crystal	symmetry	system	functional	calculated min. direct gap [eV]	observed
InAlPSb	P3m1	at the lattice parameters of InAlAsSb	r²SCAN	0.264	-
ordered Mg$_{0.4}$Zn$_{0.6}$O	I4/mmm	(001) in-plane biaxial strain of +3%	HSE06	4.219	Mg0.4Zn0.6O (alloy, wurtzite, P63mc): optical gap = 4.35 eV (film, 298 K, direct-gap plot, excitonic edge, barrier layer, optical transmittance)
AgNa2LaI6	R3	-	HSE06	3.779	-
Na$_{4}$H$_{4}$TeS$_{3}$	Cm	-	PBEsol	0.759	-
ZnSe (zinc monoselenide)	-	+1.5% uniaxial deformation along [110]	PBEsol+SOC	0.992	unstrained ZnSe (F-43m): band gap = 2.6 eV (0 K)
Pb5SSe2Te2	R3m	-	r²SCAN	0.854	-
gamma-GaSe	R3m	+2% uniaxial strain along [1-100], other dimensions held	SOGGA	0.729	unstrained GaSe (R3m): band gap = 2.0 eV
Al2BP3	P3m1	+1% uniaxial strain along [0001]	GW (G0W0@HSE06)	2.485	-
ordered MgSe$_{0.75}$Te$_{0.25}$	Cm	+0.5% uniaxial deformation along [010]	HSE06	2.951	-
NaIn$_{3}$P$_{2}$Te$_{2}$	P-4m2	-	HSE06	1.279	-
YTeBr	P4/nmm	-	HSEsol	1.323	-
Cu$_{2}$Hg$_{2}$Sc$_{2}$TeS$_{5}$	P1	-	HISS+SOC	1.972	-